DFT results

[DFT (r2SCAN)] La2FeHgO6 in R3, R3 order with 43% unlike pairs: volume = 13.4 Å³ per atom
[r²SCAN+D3(BJ)] C4H9NO4Se in Pc, at 4.5 GPa: volume = 8.2 Å³ per atom
[MACE-MPA-0 (machine-learned potential)] L12 VPd3, -0.5% biaxial strain in the (001) plane: volume = 14.9 Å³ per atom [expt.: unstrained VPd3 (I4/mmm): volume = 14.34 Å³/atom (diffraction)]
[SevenNet-0 (machine-learned potential)] Ti4N3 in I4/mmm: volume = 10.9 Å³ per atom
[DFT-PBEsol] Ir2Ga2Sn in P-3m1: volume = 17.2 Å³ per atom
[DFT-PBEsol] Zr3NiGe2Si2 in Pmm2: volume = 16.8 Å³ per atom
[DFT-PBEsol] RhPtAgAl in F-43m, at 5 GPa: volume = 14.5 Å³ per atom
[PET-OMAD-S (machine-learned potential)] Pd5AuAgIn5 in Cm, -1% biaxial strain in the (100) plane: volume = 19.8 Å³ per atom
[HISS] Zr2AlO in P6_3/mmc: volume = 15.8 Å³ per atom
[DFT (r2SCAN)] CoCuIn in I4mm: volume = 13.8 Å³ per atom
[MACE-MPA-0+D3(BJ) (machine-learned potential)] In2S3 in Pnma: volume = 25.3 Å³ per atom [expt.: In2S3 (R-3c): volume = 21.83 Å³/atom (diffraction)]
[DFT (r2SCAN)] Pb4Ge3Sn in Cmm2: volume = 33.5 Å³ per atom
[r²SCAN+rVV10] Mo2S2SeTe in P3m1, -2% biaxial strain in the (0001) plane: volume = 19.7 Å³ per atom
[DFT-PBEsol] CoPt7 in Fm-3m, spins alternating (111) planes: volume = 14.6 Å³ per atom
[r²SCAN+D3(BJ)] SrCuSeF in P4/nmm: volume = 17.9 Å³ per atom [expt.: volume = 18.25 Å³/atom (diffraction)]
[MACE-MPA-0 (machine-learned potential)] Mg2Y2Rh4SnSi3 in P1: volume = 17.8 Å³ per atom